tetragonal As1 Fe1 Mn1 (P4/nmm), ε_[110] = +3%, uniaxial / PBE / unit-cell parameter a: 3.780 Å / c-axis lattice parameter: 5.780 Å / density: 7.472 g/cc / mean nearest-neighbour distance: 2.409 Å / shortest Mn–X distance (X in the first shell): 2.489 Å / longest Mn bond length in the first coordination shell: 2.748 Å [lab value: unstrained As1 Fe1 Mn1 (P4/nmm): a = 3.743, c = 5.995 Å (diffraction)]
Er6MnSi2S14 (P3) / PBE / unit-cell parameter a: 9.748 Å / c-axis lattice parameter: 5.714 Å
B3V3N8 (P-6) / r2SCAN / unit-cell parameter a: 7.407 Å / c-axis lattice parameter: 2.854 Å / density: 3.641 g/cc / mean nearest-neighbour distance: 1.632 Å / shortest V–X distance (X in the first shell): 1.757 Å / longest V bond length in the first coordination shell: 1.843 Å
monoclinic Al2 Ga2 O8 Si1 (Cm) / r2SCAN / unit-cell parameter a: 12.06 Å / b: 2.901 Å / c-axis lattice parameter: 9.188 Å / density: 4.459 g/cc / mean nearest-neighbour distance: 1.793 Å / ∠(a, c) of the conventional cell: 126.0 degrees
rhombohedral Cu1 I4 Na3 (R-3m) / PBE / unit-cell parameter a: 4.428 Å / c-axis lattice parameter: 44.46 Å / density: 4.225 g/cc / mean nearest-neighbour distance: 3.123 Å / shortest I–X distance (X in the first shell): 2.972 Å / longest I bond length in the first coordination shell: 3.244 Å
orthorhombic Bi1 In4 Sb3 (Pmm2) / PBEsol / unit-cell parameter a: 4.651 Å / b: 9.320 Å / c-axis lattice parameter: 6.547 Å / density: 6.048 g/cc / mean nearest-neighbour distance: 2.835 Å / shortest Sb–X distance (X in the first shell): 2.822 Å
rhombohedral P2 Pb1 Si1 (R3m), 2 GPa / rVV10 / unit-cell parameter a: 3.757 Å / c-axis lattice parameter: 24.82 Å / density: 4.881 g/cc / mean nearest-neighbour distance: 2.356 Å / shortest Si–X distance (X in the first shell): 2.205 Å / longest Si bond length in the first coordination shell: 2.362 Å
InGa5N6 (Cm), +2% uniaxial strain along [001] / r2SCAN / unit-cell parameter a: 16.87 Å / b: 3.229 Å / c-axis lattice parameter: 5.385 Å / density: 6.199 g/cc / mean nearest-neighbour distance: 1.966 Å / shortest N–X distance (X in the first shell): 1.915 Å